First-principles data

| formula | space group | system | observed | theory | remark | result |
|---|---|---|---|---|---|---|
| BaV2PdO8 | P-3 | - | - | DFT (r2SCAN) | - | theoretical energy gap 2.1 eV |
| Ta2AlC | R3m | on the lattice of Ta2InC | - | hybrid DFT (HSE06) | - | electronic density of states near the Fermi level (within about 0.2 eV) 0.316 states/eV per atom; Fermi velocity averaged over the Fermi surface 6.241 10⁵ m/s |
| MgHgO2 | R-3m | - | - | WC | doubtful | conduction-band effective mass 0.43 mₑ |
| arsenic(III) oxide (As2O3) | P31c | - | As2O3 (P21/c): highest zone-centre phonon = 814 cm⁻¹ (Raman) | DFT-PBEsol | without LO-TO splitting | ω_max(Γ) 742 cm-1 |
| calcium hexafluorotitanate (CaTiF6) | Fm-3m | - | - | DFT-PBEsol | - | frequency of the lowest Γ-point optical mode (negative values denote imaginary frequencies) 14.20 cm-1; average high-frequency dielectric constant 2.153; static refractive index n(0) averaged over directions 1.467; optical birefringence (extraordinary minus ordinary) 0.000 |
| Al6P3As2Sb | P3m1 | - | - | SCAN0 | - | theoretical energy gap 1.9 eV |
| V6In2N (vanadium indium nitride) | Fm-3m | - | - | r²SCAN-L | - | electronic density of states near the Fermi level (within about 0.2 eV) 0.975 states/eV per atom |
| InGaAl4N3P3 | Cm | -1.5% uniaxial strain along [100] | - | r²SCAN0+SOC | - | theoretical minimum direct band gap 2.276 eV; strain energy 2.009 meV per atom; applied uniaxial stress (σ > 0 for tension) -2.743 GPa |
| Si6GeCSn4 | C2 | - | - | hybrid DFT (HSE06) | - | V/N 23 Å³/atom |
| ScPt2Ag intermetallic | I4/mmm | with the lattice vectors of ScPt2Zn | - | DFT-PBEsol | - | e-ph resistivity at 300 K (I ∥ ab) 8.589 μΩ·cm; c-axis electron-phonon resistivity at 300 K 5.628 μΩ·cm; λe-ph 0.149; electronic mean free path at T = 300 K 21.59 nm |
| LuHf2NbO8 (lutetium hafnium niobium oxide) | I-4 | - | - | DFT-PBEsol | - | conduction-band effective mass 2.09 mₑ |
| TaCs3Te2Po2 | Fmm2 | - | - | DFT-PBEsol | without LO-TO splitting | ω_max(Γ) 218 cm-1 |
| CoSi2Al6 | P-62m | - | - | BEEF-vdW | - | enthalpy of formation -0.1 eV/atom |
| Zn4Au4Y2CaSr | C2/m | - | - | DFT (r2SCAN) | without LO-TO splitting | ω_max(Γ) 188 cm-1 |
| TiFe2Co2Au intermetallic | Imm2 | biaxially strained by +2% in the (001) plane, cell otherwise fixed | - | CHGNet 0.3.0 (machine-learned potential) | without LO-TO splitting | ω_max(Γ) 226 cm-1 |
| MgZnTe2 (magnesium zinc telluride) | P-4m2 | - | - | DFT (LDA) | - | theoretical energy gap 1.6 eV |
| zirconium dioxide (ZrO2) | P4_2/nmc | under uniaxial strain of +2% in the [001] direction, other dimensions fixed | - | PET-MAD-S 1.6+D3(BJ) (machine-learned potential) | - | strain energy 4.044 meV per atom; applied uniaxial stress (σ > 0 for tension) 5.580 GPa |
| V4FeMo3 | Fmmm | - | - | OFR2 | - | electronic density of states near the Fermi level (within about 0.2 eV) 0.738 states/eV per atom |
| L12 InAg3 | - | [111] axis strained uniaxially by -1% | - | LAK | doubtful: the k-mesh, or the interpolation on it, may be too coarse | strain energy 0.095 meV per atom; applied uniaxial stress (σ > 0 for tension) -0.305 GPa |
| CdPbS2 (cadmium lead sulfide) | R3m | with the lattice vectors of CdHgS2 | - | hybrid DFT (HSE06) | without LO-TO splitting | ω_max(Γ) 344 cm-1 |
| RbIrTe2 | P-3m1 | - | - | PET-OMAD-S (machine-learned potential) | - | V/N 29 Å³/atom |
| hafnia (HfO2) | Pbca | - | HfO2 (monoclinic, P21/c): highest zone-centre phonon = 774 cm⁻¹ (highest Raman-active mode, Raman spectroscopy) | DFT (r2SCAN) | without LO-TO splitting | ω_max(Γ) 798 cm-1 |
| Fe4Pd6ZnAg | I4/mmm | - | - | SevenNet-0 (machine-learned potential) | - | V/N 15 Å³/atom |
| Ba4Tl3InBi2As2 | Cm | - | - | DFT (r2SCAN) | - | V/N 37 Å³/atom |
| Cu2SnTe3 (copper tin telluride) | Imm2 | - | - | DFT (LDA) | - | theoretical energy gap 0.0 eV |
| NbCo3Al2 intermetallic | P4/mmm | P = 20 GPa | - | SevenNet-0 (machine-learned potential) | - | V/N 12 Å³/atom |
| RbCsO6 | Cmmm | - | - | AM05 | - | frequency of the lowest Γ-point optical mode (negative values denote imaginary frequencies) 25.17 cm-1 |
| Cu2Ca2AsSb | P-6m2 | - | - | hybrid DFT (HSE06) | doubtful | theoretical minimum direct band gap 0.571 eV |
| Cs3RbPd2Te4 (cesium rubidium palladium telluride) | C2 | - | - | vdW-DF-C09 | - | ΔH_mix relative to Cs2PdTe2 (Immm) and Rb2PdTe2 (Immm) 2.612 meV per atom |
| NaCl-type cadmium selenide | - | -1% equibiaxial strain in (001) | - | PET-OMat-S (machine-learned potential) | - | frequency of the lowest Γ-point optical mode (negative values denote imaginary frequencies) 63.93 cm-1 |
| TiZrOSe | P-6m2 | - | - | MACE-MPA-0 (machine-learned potential) | without LO-TO splitting | ω_max(Γ) 361 cm-1 |
| Ag4Sn2Se3STe2 | P1 | - | - | DFT (r2SCAN) | - | frequency of the lowest Γ-point optical mode (negative values denote imaginary frequencies) 21.60 cm-1 |